Cu2ZnZr [Fm-3m, #225]
functional: anisotropic Eliashberg theory in PBEsol
Tc (aniso. Eliashberg): 0.0 K

HgPd2Te [P-6m2, #187]
functional: r2SCAN+rVV10
net magnetization: 0.0 μB/atom

molybdenum ditelluride [C2/m, #12]
functional: DFT (PBEsol)
formation energy: -0.3 eV per atom
measured: MoTe2 (P21/m): formation enthalpy = -84 kJ/mol (powder, 298.15 K, quoted from O'Hare and Hope)

Mo4PSi [P4/mcc, #124]
functional: linear response in PBEsol
EPC constant λ: 0.61

CoSiTh [P63/mmc, #194]
functional: r2SCAN meta-GGA
cell volume per atom: 19 Å³/atom

Cl6CsGeSc [F-43m, #216]
functional: the Bethe-Salpeter equation (on r2SCAN's bands)
BSE-calculated electron–hole binding energy of the lowest-lying spin-singlet exciton: 0.531 eV
singlet–triplet energy gap ΔEST: 388.1 meV

CuHgSCl [Pmc21]
functional: r2SCAN+D4, averaged at 300 K
average hole effective mass: 1.19 m0

thallium antimony sulfide [P21/m, #11]
functional: HSE06 hybrid DFT
cell volume per atom: 27 Å³/atom
measured: TlSbS2 (P-1): volume = 26.66 Å³/atom (diffraction)

As2Ga5PS3 [Pmm2, #25]
functional: r2SCAN meta-GGA
cell volume per atom: 22 Å³/atom

H6RhSr2 [Fm-3m, #225]
functional: r2SCAN meta-GGA
formation energy: -0.7 eV per atom

Cs2Ag3I7 [Pm]
functional: r2SCAN+rVV10 with independent particles and HSE06's gap, at long wavelengths
long-wavelength birefringence in the independent-particle approximation: 0.900
n(0) (IPA): 2.30

CrB-type RuTh
functional: r2SCAN meta-GGA
theoretical VBM–CBM gap: 0.0 eV

Dy2S4Zr [Cmmm, #65]
functional: DFT (PBEsol)
B0: 78 GPa

Cs2SrH2F2 [I4/mmm]
functional: r2SCAN+rVV10
net magnetization: 0.0 μB/atom

O5Pb2W [Cc, #9]
functional: r2SCAN meta-GGA
cell volume per atom: 15 Å³/atom

LiCrS2 [P-3m1]
functional: r2SCAN meta-GGA
cell volume per atom: 16 Å³/atom
measured: volume = 15.57 Å³/atom (diffraction)